AuGa3Pt2 (C2) was studied in PET-OMat-S (machine-learned potential) (remark: doubtful: it relaxed to a cell whose proportions differ from the given one's by over 8%), where its enthalpy of formation equals -0.43 eV/atom.
CdHg3Te6Zn2 (Cm) was studied in Stillinger-Weber (force field), where its bulk modulus K equals 46 GPa.
Within SevenNet-0 (machine-learned potential), the neutral Si vacancy (V_Si) (site 3 of 7) in ordered Ge0.125Si0.875 (Pm) (32-atom cell, Ge-rich) is found to have a ΔE_f of 2.00 eV.
Within DFT-PBEsol, the (11-20) surface of AlV (P-6m2) (6.8 Å film) is found to have a work function of 4.05 eV.
HfNbO8TaTi (P-1) was studied in DFT-PBE, where its total magnetic moment per atom equals 0.15 μB per atom.
Within PET-OMat-S (machine-learned potential), Al4As2PSb (Cm) is found to have an isotropic shear modulus μ (Hill approximation) of 37.01 GPa, a VRH Young's modulus of 93.16 GPa, a highest Γ-point phonon frequency of the simulation cell of 402.3 1/cm and a mixing enthalpy with respect to Cm Al4As3Sb and Cm Al4P3Sb of 5.716 meV per atom.
Within DFT (LDA), an Al-on-Ge substitution (Al_Ge) in ordered Ge0.5Si2.5N4 (R-3m) (1 in 4) (remark: doubtful) is found to have a total spin moment per cell of 0.000 Bohr magnetons and a maximum local spin moment of 0.000 Bohr magnetons.
A two-dimensional crystal of ordered In0.75Ga0.25Se (Pm) (2 layers) was studied in PBE+D3(BJ), where its cleavage energy equals 0.31 J/m2.
P substituting for S (next to 3 Pt) in SnPtS2Se2 (P3m1) (1 in 8) was studied in DFT-HSE06 (remark: doubtful: the moment doesn't fit the electron count, so bands are partly filled on this k-mesh), where its calculated HOMO-LUMO gap equals 0.000 eV, its total spin moment per cell equals 0.523 Bohr magnetons and its maximum local spin moment equals 0.095 Bohr magnetons.
A two-dimensional crystal of 3R-molybdenum disulfide (R3m) (5 layers) was studied in DFT-PBE (remark: doubtful), where its EA equals 4.11 eV. In experiments on MoS2 (P63/mmc), the electron affinity is 4 eV.
A two-dimensional crystal of TiS2 (titanium disulfide) (P-3m1) (1 layer) was studied in r2SCAN+rVV10, where its enthalpy of formation equals -1.53 eV/atom.
Within DFT-PBEsol, AsGa2InSb2(11-20) (P3m1) (8.6 Å film) is found to have a surface formation energy of 0.43 J/m2.
Within DFT-PBEsol, a vanadium-on-Nb substitution in MoNbS4 (P-6m2) (1 in 4) is found to have a D(E) averaged from about 0.4 eV below to about 0.4 eV above E_F of 0.374 states/eV per atom, a total spin moment per cell of 0.000 Bohr magnetons and a maximum local spin moment of 0.000 Bohr magnetons.
A two-dimensional crystal of InS (indium monosulfide) (P-6m2) (2 layers) was studied in DFT (LDA), where its VBM depth below vacuum equals 6.29 eV.
Within DFT-PBEsol, KTiS2 (R-3m) is found to have a total magnetic moment per atom of 0.23 μB per atom.
A Cl-on-Te substitution (Cl_Te) (site 3 of 4) in MoSe4Te4W3 (Pm) (1 in 8) was studied in r2SCAN+rVV10, where its unit-cell parameter a equals 6.036 Å, its b equals 3.382 Å, its c equals 14.14 Å, its average distance from the impurity site to the 3 nearest atoms equals 2.649 Å and its ΔV/V (per-atom volumes) equals -1.757 %.
P substituting for O (site 7 of 8) in MgZn7O8 (P3m1) (1 in 24) was studied in DFT-r2SCAN, where its total spin moment per cell equals 1 Bohr magnetons and its maximum local spin moment equals 0.270 Bohr magnetons.
Within optB88-vdW, the (11-20) surface of CdSnSb2 (P3m1) (4.6 Å film) is found to have a VBM depth below vacuum of 5.05 eV.
Within DFT-PBEsol, the (0 1 0) face of AlH3 (aluminum hydride) (Pnnm) (11.0 Å film) is found to have a calculated minimum direct energy gap of 2.794 eV. Measurements on bulk AlH3 (R-3c) find an optical gap of 3.72 eV (powder, UV-vis diffuse reflectance absorption edge).
Bi4GeSnTe8 (Cm) was studied in PBE+D3(BJ), where its unit-cell parameter a equals 27.63 Å, its b equals 4.355 Å, its c equals 7.553 Å, its calculated density equals 7.517 g cm⁻³, its average distance from each atom to its closest neighbor equals 3.028 Å and its interaxial angle β in the conventional cell equals 95.29 degrees.
Within DFT-PBE, the (010) surface of SnGe2Te3 (Cm) (6.5 Å film) is found to have an EA of 4.26 eV.
A two-dimensional crystal of ordered GeS0.5Se0.5 (P21/m) (2 layers) was studied in rVV10, where its VBM depth below vacuum equals 4.91 eV. When GeS0.5Se0.5 (alloy, Pnma) is measured, the ionisation energy is 5.6 eV (XPS).
Co4Fe (I4/mmm) was studied in EAM (force field), where its isotropic shear modulus μ (Hill approximation) equals 52.64 GPa, its VRH Young's modulus equals 142.6 GPa, its elastic tensor component C11 equals 266.0 GPa, its elastic tensor component C12 equals 74.34 GPa, its elastic tensor component C13 equals 151.1 GPa and its elastic tensor component C33 equals 184.6 GPa.
Within DFT (LDA), Ge2N2O(0 1 0) (Cmc21) (8.8 Å film) is found to have a VBM depth below vacuum of 6.89 eV.
Within DFT-PBE, Al3Ga4InSb8 (Pm) (remark: doubtful: it includes the strain energy of another functional's geometry) is found to have an enthalpy of formation of -0.15 eV/atom.
Within PBE+D3(BJ), the (110) surface of β-cristobalite SiO2 (I-42d) (7.1 Å film) is found to have an EA of 4.46 eV. Experiment gives SiO2 (amorphous) an electron affinity of 0.9 eV (298 K).
The (010) surface of Ta3NbC4 (C2/m) (4.7 Å film) was studied in DFT-r2SCAN, where its D(E) averaged from about 0.2 eV below to about 0.2 eV above E_F equals 0.539 states/eV per atom.
Al2GaIn5P6Sb2 (Fmm2) was studied in PET-OMat-S (machine-learned potential), where its average volume per atom equals 26.3 Å³/atom.
Al5Mo(10-10) (P6322) (12.7 Å film) was studied in DFT-PBEsol, where its surface formation energy equals 2.13 J/m2.
The neutral N vacancy (V_N) (next to 4 Hf and 2 Ti) in HfNTi (Cmmm) (24-atom cell) was studied in DFT-PBE, where its D(E) averaged from about 0.4 eV below to about 0.4 eV above E_F equals 0.569 states/eV per atom.
cubic antiperovskite ClNa3O was studied in DFT-PBE, where its calculated energy band gap equals 2.15 eV.
A two-dimensional crystal of BiNbS2Se2 (Pm) (2 layers) was studied in PBE+D3(BJ), where its cleavage energy equals 0.43 J/m2.